Calculated properties

1. monoclinic CsPbBr3 in No. 12: HSEsol volume 41 Å³/atom; vs lab value: CsPbBr3 (Pnma): volume = 39.83 Å³/atom (diffraction)
2. triclinic Tl6Co2Cl11 in No. 1: r2SCAN+U volume 28 Å³/atom
3. Te2SO7 in Pmn21: DFT-r2SCAN volume 15 Å³/atom; vs lab value: volume = 14.33 Å³/atom (diffraction)
4. tetragonal FePt2Zn in No. 139: DFT-r2SCAN volume 14 Å³/atom
5. rhombohedral KIrTe2 in No. 166: DFT-PBE volume 29 Å³/atom
6. triclinic MoP2O7 in No. 2: r2SCAN+U volume 14 Å³/atom; vs lab value: MoP2O7 (Pa-3): volume = 12.53 Å³/atom (diffraction)
7. monoclinic SrGeO2(OH)2 in No. 9: r2SCAN+rVV10 volume 11 Å³/atom
8. tetragonal Mn2CoP2 in No. 115: DFT-r2SCAN volume 13 Å³/atom
9. rhombohedral MgMo2O7 in No. 148: DFT-r2SCAN volume 19 Å³/atom; vs lab value: MgMo2O7 (P21/c): volume = 15.68 Å³/atom (diffraction)
10. monoclinic Na2Ni3RuO8 in No. 12: r2SCAN+U volume 12 Å³/atom
11. LiCuAu2 in P4/mmm: DFT-r2SCAN volume 15 Å³/atom
12. tetragonal RbCuCl3 in No. 140: r2SCAN+rVV10 volume 24 Å³/atom; vs lab value: RbCuCl3 (Pbcn): volume = 25.63 Å³/atom (diffraction)
13. orthorhombic Re2Ni2Os in No. 40: DFT-r2SCAN volume 13 Å³/atom
14. Pb3BeO4 in P-3: DFT-HSE06 volume 18 Å³/atom
15. orthorhombic HfCo6Be6 in No. 71: DFT-r2SCAN volume 11 Å³/atom
16. orthorhombic Sr2CaBr6 in No. 58: r2SCAN+rVV10 volume 35 Å³/atom
17. triclinic KLiS2O7 in No. 1: DFT-r2SCAN volume 15 Å³/atom
18. hexagonal UPt2B in No. 180: DFT-r2SCAN volume 17 Å³/atom
19. rhombohedral Lu2SeF4 in No. 166: r2SCANh volume 14 Å³/atom
20. tetragonal MgCrSi2 in No. 123: DFT-r2SCAN volume 15 Å³/atom
21. wurtzite ZnTe in No. 186: HSEsol volume 28 Å³/atom; vs lab value: volume = 27.59 Å³/atom (diffraction)
22. Ag2B3AsS8 in P-4: DFT-r2SCAN volume 18 Å³/atom
23. orthorhombic Bi2SiO5 in No. 39: DFT-r2SCAN volume 14 Å³/atom
24. rhombohedral CoMnSe2 in No. 160: r2SCAN+rVV10 volume 23 Å³/atom